DFT results

[DFT-r2SCAN] Ta-Rh-Co-Pt compound TaRhCoPt (Pmmm), uniaxial strain ∥ [001]: -0.5%: volume per atom = 14.1 Å^3/atom
[MACE-MPA-0+D3(BJ) (machine-learned potential)] C6H11NO2 (Pna2_1), pressure: 2 GPa: volume per atom = 7.9 Å^3/atom
[DFT-PBEsol] Ti3SiGe (Cmcm): volume per atom = 16.2 Å^3/atom
[MACE-MPA-0 (machine-learned potential)] Sc-Co-Ga compound Sc2CoGa (P4/mmm): volume per atom = 17.0 Å^3/atom
[PET-MAD-S 1.6 (machine-learned potential)] Ag2SbGaTe4 (C2): volume per atom = 34.1 Å^3/atom
[PET-OMat-S (machine-learned potential)] Ca-Al-Ga compound Ca2Al3Ga5 (Amm2): volume per atom = 21.1 Å^3/atom
[rVV10] copper bismuth antimonide CuBiSb (I4mm): volume per atom = 25.1 Å^3/atom
[DFT-PBEsol] V-Mn-Fe-Mg compound VMnFeMg (P4/nmm) (remark: doubtful): volume per atom = 12.8 Å^3/atom
[rev-vdW-DF2] RbVOI4 (C2/m) (remark: doubtful): volume per atom = 31.6 Å^3/atom
[MACE-MPA-0+D3(BJ) (machine-learned potential)] CBr2Se4 (Pna2_1) (remark: doubtful: it relaxed to a cell whose proportions differ from the given one's by over 8%): volume per atom = 29.1 Å^3/atom; vs experiment: volume 26.82 Å³/atom (diffraction)
[r2SCAN+rVV10] Ta-Ir-Al compound TaIr3Al2 (P4/mmm), pressure: 5 GPa: volume per atom = 13.9 Å^3/atom
[PET-OMAD-S (machine-learned potential)] Zn2SnPbAs2Sb2 (C2): volume per atom = 28.5 Å^3/atom
[MACE-MPA-0 (machine-learned potential)] NbCu3Al (Cmcm): volume per atom = 13.9 Å^3/atom
[DFT-PBEsol] baddeleyite TiO2: volume per atom = 9.6 Å^3/atom; vs experiment: volume 8.68 Å³/atom (diffraction)
[DFT-r2SCAN] BaGe7P12 (R-3), (0001) biaxial strain, ε = +1%: volume per atom = 22.1 Å^3/atom
[DFT-r2SCAN] lanthanum niobium oxide LaNbO4 (I4_1/amd): volume per atom = 16.5 Å^3/atom; vs experiment: LaNbO4 (C2/c): volume 13.95 Å³/atom (diffraction)